Computed values

At the DFT-PBEsol level, a neutral vacancy on the Bi sublattice (V_Bi) (site 1 of 2) in a sheet of Bi₂InSbTe₆ (supercell of 20 atoms) shows a WF of 5.25 eV.

At the r2SCAN+SOC level, the (001) surface of ThPd [Pnma] (5.8 Å film) shows a WF of 2.96 eV.

According to DFT-HSE06, a sheet of ScGe2SbS5 [P3m1] (2 layers) (remark: doubtful: the step to a band edge, which was taken from another method's bands, may not hold here) has a WF of 6.72 eV.

According to DFT-PBE, the (110) facet of HfTi₂ [C2/m] (slab thickness = 5.7 Å) has a WF of 3.31 eV.

At the WC level, a (010) thin film of PtNiGeSi (thickness t ≈ 12 Å) shows a WF of 4.76 eV.

According to DFT-PBE, the (001) surface of rock-salt TaC [Fm-3m] (6.7 Å film) has a WF of 3.48 eV. Experiment gives it a work function of 4.3 eV ((001) face, experiment quoted from Aizawa).

At the DFT-PBEsol level, the (110) facet of HfPtSi [Pnma] (slab thickness = 5.0 Å) shows a WF of 4.42 eV.

At the DFT-r2SCAN level, the (112̄0) facet of HfMoN₂ [P6̄m2] (slab thickness = 9.1 Å) shows a WF of 2.78 eV.

According to DFT-PBE, a sheet of TaSn2Se6 has a WF of 5.17 eV.

According to RPBE, the (001) facet of η-AuSn₄ [Ccce] (slab thickness = 13.0 Å) has a WF of 4.05 eV.

At the BLYP level, the (010) surface of Ni2GeSi [Pmc21] (16.9 Å film) shows a WF of 4.08 eV.

At the DFT (LDA) level, the (110) facet of MnZn [Pm3̄m] (slab thickness = 4.2 Å) shows a WF of 4.56 eV.

According to DFT-r2SCAN, the (110) facet of PtSn₄ [Ccce] (slab thickness = 11.2 Å) has a WF of 4.21 eV. Experiment gives PtSn4 (orthorhombic PtSn4, Ccce) a work function of 4.7 eV (film, (010) face, photoemission secondary electron cut-off).

At the DFT-PBE level, the (0001) facet of rhombohedral V₂O₃ (slab thickness = 4.7 Å) shows a WF of 2.66 eV. When V2O3 (R-3c) is measured, the work function is 4.9 eV (photoemission spectroscopy).

According to DFT-PBE, the (110) surface of TiWRh2 [P4/mmm] (3.9 Å film) has a WF of 4.23 eV.

According to DFT-PBEsol, the (010) facet of Hf₂TiC₃ [Cmmm] (slab thickness = 20.3 Å) has a WF of 4.28 eV.